First-principles data

ordered Cd$_{0.25}$Zn$_{0.75}$ [Pmm2]
functional: PBE
length of lattice vector a: 2.994 Å
b: 4.344 Å
lattice parameter c: 5.327 Å
density ρ: 7.395 g/cm^3
average nearest-neighbor distance: 2.757 Å

K4AgAuBi2 [C2/m], -0.5% biaxial strain in the (100) plane
functional: LAK
calculated VBM–CBM gap: 1.1 eV

Fe$_2$PtPd [Pmm2]
functional: EAM (force field)
lowest optical-branch frequency at the BZ center (negative for an imaginary mode): 72.24 1/cm

BaEr$_2$FeO$_5$ [I4/mcm]
functional: PBE+U
enthalpy of formation: -3.2 eV atom⁻¹

Al
functional: PW91+SOC
density of electronic states g(E) within roughly 0.2 eV on either side of the Fermi level: 0.392 states/eV per atom
mean magnitude of the group velocity on the Fermi surface: 14.96 10⁵ m/s
intraband plasma frequency ω$_p$ (isotropic average): 12.45 eV
direction-averaged ρλ: 5.046 10⁻¹⁶ Ω m²
experimental value: plasma energy = 12.5 eV (298 K, intraband Drude strength, optical), product of resistivity and mean free path = 7.6 10⁻¹⁶ Ω m² (single crystal, by Fuchs' model, residual resistivity against thickness)

Rb$_6$ClBr$_5$ [C2/m], under biaxial strain of -0.5% in the (100) plane
functional: MACE-MPA-0 (machine-learned potential)
total energy per atom referenced to zero strain: 0.191 meV atom⁻¹
average in-plane normal stress (+ tensile, − compressive): -0.172 GPa

delta′-Ti$_2$N [I4$_1$/amd], under biaxial strain of -1.6% in the (001) plane
functional: PET-MAD-S 1.6 (machine-learned potential)
total energy per atom referenced to zero strain: 8.452 meV atom⁻¹
average in-plane normal stress (+ tensile, − compressive): -6.970 GPa

LiPSe2 [Cm]
functional: MACE-MPA-0+D3(BJ) (machine-learned potential)
lowest optical-branch frequency at the BZ center (negative for an imaginary mode): 53.28 1/cm

Sr$_2$BiNbO$_6$ [Pmm2]
functional: PBE
calculated VBM–CBM gap: 1.3 eV

ordered GaP$_{0.25}$As$_{0.75}$ [Amm2]
functional: LDA
enthalpy of formation: -0.3 eV atom⁻¹

Fe$_3$GaBi [R$\bar{3}$m], under biaxial strain of -1.6% in the (0001) plane
functional: PBE
strain perpendicular to the (0001) plane: 0.936 %

diamond-cubic Ge [Fd-3m]
functional: PBE+D3(BJ)
remark: doubtful
density of electronic states g(E) within roughly 0.2 eV on either side of the Fermi level: 0.020 states/eV per atom

InGaNSb [R3m], -1.6% uniaxial strain parallel to [0001]
functional: PBEsol
atomic volume: 21 Å³/atom

Re$_3$B [Cmcm], pressurized to 15 GPa
functional: r²SCAN
atomic volume: 12 Å³/atom
experimental value: Re3B (Cmcm) at ambient pressure: volume = 12.21 Å³/atom (diffraction)

NbV$_2$Co$_4$B$_7$ [Cmcm]
functional: PBE
largest on-site spin moment: 0.280 μB

rock-salt InN
functional: PBEsol
remark: doubtful: so small a gap may close between the k-points
calculated VBM–CBM gap: 0.0 eV
experimental value: InN (phase not stated): band gap = 0.7 eV (approximate, revised value)